Q: What does HSE06 give for MgGeN2 in P3m1, #156 (-0.5% equibiaxial strain in (0001))?
A: The calculated Eg^dir is 1.511 eV.
Experimentally, MgGeN2 (Pna21) has a band gap of 4.28 eV (film, optical transmittance).

Task: estimate the PET-OMAD-S (machine-learned potential) result for the lead mercury sulfide PbHgS2 in R-3m, #166 (at a pressure of 8 GPa).
Answer: wavenumber of the lowest-lying optical phonon at the Brillouin zone centre (negative if imaginary) 73.95 cm⁻¹